Computed values

PET-MAD-S 1.6 (machine-learned potential) gives tetragonal GaSb2PAs2 (#119) (remark: without LO-TO splitting) a highest optical phonon frequency at Γ of 231 cm-1.
PBE+D3 gives rutile MgF2 (#136) (-4.5% [100] uniaxial strain) a computed energy gap of 7.03 eV. Experiment gives unstrained MgF2 (P42/mnm) a band gap of 12.4 eV (reflectance).
PBE predicts that orthorhombic TiW (#65) (-1.5% [010] uniaxial strain) has a lowest zone-center optical phonon frequency (negative if imaginary) of 148.1 cm-1.
rSCAN predicts that tetragonal Li2NbSe2 (#115) (biaxially strained by +1.6% in the (001) plane) has a DOS near E_F (about ±0.2 eV) of 0.739 states/eV per atom, an energy relative to the unstrained structure of 2.252 meV/atom and a ⟨σ_∥⟩ (tension positive) of 0.989 GPa.
PBE predicts that orthorhombic Sc2Se3 (#62) has a mean atomic volume of 21.4 Å3/atom.
PBE0 predicts that orthorhombic CsCuBr3 (#20) has a computed energy gap of 1.24 eV. Experiment gives it a band gap of 1.8 eV (orthorhombic, face-sharing octahedral dimers, powder, 300 K, diffuse reflectance UV-Vis).
PBE predicts that monoclinic WMoN2 (#12) (-0.5% [010] uniaxial strain) (remark: doubtful: the average over energy may be far from the value at the Fermi level itself, and can even change the other way) has a DOS near E_F (about ±0.4 eV) of 0.458 states/eV per atom.
GFN1-xTB (tight binding) gives orthorhombic RuNi3Si8 (#65) a mean atomic volume of 15.2 Å3/atom.
MACE-MPA-0 (machine-learned potential) predicts that tetragonal ZrPtNiSi2 (#119) (remark: without LO-TO splitting) has a highest optical phonon frequency at Γ of 471 cm-1.
LDA predicts that trigonal Rb2SnF6 (#147) has a mean atomic volume of 15.4 Å3/atom.
PBE predicts that trigonal Mn2FeO3 (#164) has a magnetic moment of 0.00 Bohr magnetons per atom.
PET-OMAD-S (machine-learned potential) predicts that orthorhombic Lu2CoRu5B4 (#65) ((010) plane strained biaxially by +2%, remaining dimensions unchanged) has an energy relative to the unstrained structure of 14.90 meV/atom and a ⟨σ_∥⟩ (tension positive) of 9.212 GPa.
PBEsol predicts that rhombohedral CuGaO2 (#160) (biaxially strained by -3% in the (0001) plane) has an a-axis length of 3.150 Å, a lattice parameter c of 16.23 Å, a mass per unit volume of 5.904 g/cc, an avg. NN distance r_NN of 1.886 Å, a shortest bond length from Cu to its first coordination sphere of 1.971 Å and a maximum distance from Cu to its first-shell neighbors of 1.971 Å. In the lab, unstrained CuGaO2 (R-3m) shows a density of 6.034 g/cm³ (X-ray).
PBE gives orthorhombic PbZn2Se3 (#71) a DOS near E_F (about ±0.2 eV) of 0.151 states/eV per atom.
PBEsol gives tetragonal HfWC2 (#123) (remark: without LO-TO splitting) a highest optical phonon frequency at Γ of 697 cm-1.
PBEsol predicts that Al4PAs2Sb (P3m1) has a lowest zone-center optical phonon frequency (negative if imaginary) of 44.82 cm-1.
PBEsol predicts that tetragonal LaSc2S4Br (#123) has an a-axis length of 4.771 Å, a lattice parameter c of 10.04 Å, a mass per unit volume of 3.175 g/cc, an avg. NN distance r_NN of 2.557 Å, a shortest bond length from Br to its first coordination sphere of 2.581 Å and a maximum distance from Br to its first-shell neighbors of 2.581 Å.
PBE0@PBE predicts that Ba2ZrPbO6 (Fm-3m) (+0.75% biaxial strain in the (111) plane) has a computed energy gap of 4.52 eV.
r2SCAN+rVV10 predicts that In2Ga2SeTe3 (Fmm2) (+3% biaxial strain in the (100) plane, other dimensions held) has a CBM effective mass of 0.21 m0.
PBE+U predicts that orthorhombic CaSrTi2O6 (#25) (under uniaxial strain of +2.25% in the [100] direction, other dimensions fixed) has an energy relative to the unstrained structure of 5.070 meV/atom and a uniaxial stress (+ tensile, − compressive) of 5.694 GPa.
PBE predicts that SrC2-II (-1% [001] uniaxial strain) has a computed energy gap of 2.26 eV.
SevenNet-l3i5 (machine-learned potential) gives rhombohedral AuGaSSe (#160) a mean atomic volume of 19.4 Å3/atom.
MACE-MPA-0 (machine-learned potential) predicts that tetragonal Pb2TaSnO6 (#123) (remark: without LO-TO splitting) has a highest optical phonon frequency at Γ of 548 cm-1.
PBE+D3(BJ) predicts that tetragonal Bi2Pd (#139) (under uniaxial strain of -3.6% in the [110] direction, other dimensions fixed) has a lowest zone-center optical phonon frequency (negative if imaginary) of 41.17 cm-1.
PBEsol gives CsTlCl2 (P-3m1) a lowest zone-center optical phonon frequency (negative if imaginary) of 26.42 cm-1.
LDA predicts that quartz (SiO2) (#154) (biaxially strained by +0.5% in the (0001) plane) has an energy relative to the unstrained structure of 0.001 meV/atom and a ⟨σ_∥⟩ (tension positive) of 0.396 GPa.
r2SCAN gives zinc-blende SiGe (+5.4% shear deformation between [110] and [001]) a static dielectric constant κ of 13.2.
PBE+D3(BJ) gives rhombohedral InB5N6 (#155) a ΔE_f of -0.69 eV per atom.
rSCAN gives tetragonal TeMoO6 (#99) (remark: doubtful) a directional harmonic mean hole mass ⟨1/m_h*⟩⁻¹ of 1.482 m0.
PBE predicts that cubic SrTiO3 (#221) (fixed CaTiO3 cell) has a lowest zone-center optical phonon frequency (negative if imaginary) of 54.66 cm-1, an average high-frequency dielectric constant of 6.251, a direction-averaged n(0) of 2.500 and a birefringence Δn (n_e − n_o) of 0.000. Measurements on unstrained SrTiO3 (cubic perovskite, Pm-3m) find an electronic permittivity of 5.1 (single crystal, ellipsometry). Measurements on unstrained SrTiO3 (cubic, Pm-3m) find a refractive index of 2.38 (at 656.3 nm). Measurements on unstrained SrTiO3 (phase not stated) find a size of the birefringence of 0.001 (single crystal, 99% 18O-substituted, ferroelectric, approximate low-temperature maximum, zero field, rotating analyzer).
PBEsol predicts that tetragonal Mo4N3 (#139) has a DOS near E_F (about ±0.2 eV) of 0.885 states/eV per atom.
PBE predicts that La2MgO4 (I4/mmm) (remark: doubtful: it includes the strain energy of another functional's geometry) has a ΔE_f of -3.12 eV per atom.